First-principles data

formula & space group & case & theory & remark & result & experiment \\
\hline
ZrTiS$_2$Se$_2$ & P3m1 & -3% equibiaxial strain in (0001), other strain components zero & PBE+D3(BJ) & - & mean distance to the nearest neighbour 2.504 Å; shortest distance from Zr to its first shell of neighbours 2.505 Å; longest distance from Zr to its first shell of neighbours 2.650 Å & - \\
SnZnS2 & P-4m2 & - & GGA-PBEsol & - & energy of formation -0.40 eV/atom & - \\
V$_3$Ir & Pm-3n & same cell size and shape as Ti$_3$Ir & GGA-PBE & - & lowest optical phonon at the zone centre (negative if imaginary) 108.1 cm⁻¹ & - \\
ZrW$_3$TiC$_5$ & R3m & under 6 GPa pressure & GGA-PBEsol & - & volume 10.4 Å³/atom & - \\
Cu2GaAlO4 & P-3m1 & +1% uniaxial strain along [11-20] & GW (G₀W₀@PBE) & - & calculated smallest direct gap 3.495 eV & - \\
Nb$_2$IrCo & P4/mmm & - & r²SCAN & doubtful: it includes the strain energy of another functional's geometry & energy of formation -0.26 eV/atom & - \\
MgO & - & - & r²SCAN & - & bulk modulus 171 GPa & bulk modulus 161.6 GPa (rocksalt, single crystal, ultrasonic resonance) \\
Ga$_3$Al$_3$P$_5$As & P3m1 & same cell size and shape as In$_3$Al$_3$P$_5$As & HSE & - & calculated band gap 1.64 eV & - \\
Ti & Im-3m & at 6 GPa & PET-OMAD-S (machine-learned potential) & - & volume 15.6 Å³/atom & Ti (Im-3m) at ambient pressure: volume 17.68 Å³/atom (298 K, diffraction) \\
Re$_2$AlB$_2$ & Cmmm & - & GGA-PBEsol & - & elastic Debye temperature 482.1 K & - \\
BaSrHf₂O₆ & R3m & in the BaSrTi₂O₆ lattice & HSEsol & - & calculated smallest direct gap 5.240 eV & - \\
SnCuPF & P4/mmm & - & GGA-PBE & - & elastic Debye temperature 318.9 K & - \\
rock-salt HfB & - & - & LDA & without LO-TO splitting & top optical phonon 474 cm-1 & - \\
In$_3$GaSe$_3$S & P3m1 & under 4 GPa pressure & PBE+D3(BJ) & - & change in volume -9.563 % & - \\
Cd5S2SeTe2 & I-4m2 & - & PET-OMAD-S (machine-learned potential) & - & volume 29.0 Å³/atom & - \\
GaIn2PAs2 & P3m1 & - & GGA-PBEsol & - & density 5.231 g/cm³; mean distance to the nearest neighbour 2.493 Å; lattice constant a 4.155 Å; lattice constant c 10.20 Å; mean distance from the In site to its 4 nearest neighbours 2.582 Å & - \\
ordered Ta$_{2.5}$Nb$_{2.5}$Ge$_3$ & Cm & - & PET-OMat-S (machine-learned potential) & - & bulk modulus 187 GPa & - \\
LaLuY$_2$O$_6$ & P3m1 & - & SevenNet-l3i5 (machine-learned potential) & - & volume 14.3 Å³/atom & - \\
GeSi3O8 & P-4m2 & at 3 GPa & GGA-PBE & doubtful & hole mass (harmonic mean over directions) 1.843 m_e & - \\
GaAl$_6$P$_7$ & R3m & - & MACE-MPA-0+D3(BJ) (machine-learned potential) & - & bulk modulus 99 GPa & - \\
Ga$_4$Al$_2$Sb$_2$PN$_3$ & Pm & +0.8% uniaxial strain parallel to [001] & GGA-PBEsol & - & volume 18.2 Å³/atom & - \\
Ba$_3$HfSn$_2$O$_9$ & Cmmm & - & PBEsol+U & doubtful & hole mass (harmonic mean over directions) 1.078 m_e & - \\
MgCo$_6$Ge$_6$ & P6/mmm & -0.5% (10-10) biaxial strain & SevenNet-0 (machine-learned potential) & - & volume 13.1 Å³/atom & unstrained MgCo6Ge6 (P6/mmm): volume 13.27 Å³/atom (diffraction) \\
NaNb4O5F & P4/mmm & -2% biaxial strain in the (001) plane & GGA-PBEsol & - & volume 12.4 Å³/atom & - \\
HfZrVN$_3$ & P3m1 & sheared by +2.25% between the [11-20] and [0001] axes & r²SCAN & doubtful & density of states within about 0.2 eV of the Fermi level 0.491 states/eV per atom; energy relative to the unstrained cell 3.269 meV/atom; shear stress 4.311 GPa & - \\
InTe & C2/m & same cell size and shape as InSe & r²SCAN & doubtful: the gap is so narrow that the bands may be crossed or inverted & calculated smallest direct gap 0.652 eV & unstrained InTe (tetragonal TlSe-type, I4/mcm): band gap 0.4 eV (77 K, scanning tunnelling spectroscopy) \\
Y$_2$PCl$_3$ & P4/mmm & - & MACE-MPA-0 (machine-learned potential) & - & bulk modulus 54 GPa & - \\
Ga$_4$Al$_2$P$_3$As$_3$ & P3m1 & - & PET-OMat-S+D3(BJ) (machine-learned potential) & - & lowest optical phonon at the zone centre (negative if imaginary) 41.04 cm⁻¹ & - \\
HfTi$_2$N$_3$ & I4/mmm & - & GGA-PBE & - & density of states within about 0.2 eV of the Fermi level 0.366 states/eV per atom & - \\
MgCdGe$_2$O$_6$ & R3 & - & LDA & - & volume 10.3 Å³/atom & - \\
Fe & Fm-3m & +4.5% (110) biaxial strain & GGA-PBE & doubtful & energy relative to the unstrained cell -11.94 meV/atom; mean in-plane stress, positive in tension 0.900 GPa & - \\
ordered Al$_{0.5}$Ga$_{1.5}$O$_3$ & R3 & - & GFN1-xTB (tight binding) & - & volume 10.3 Å³/atom & - \\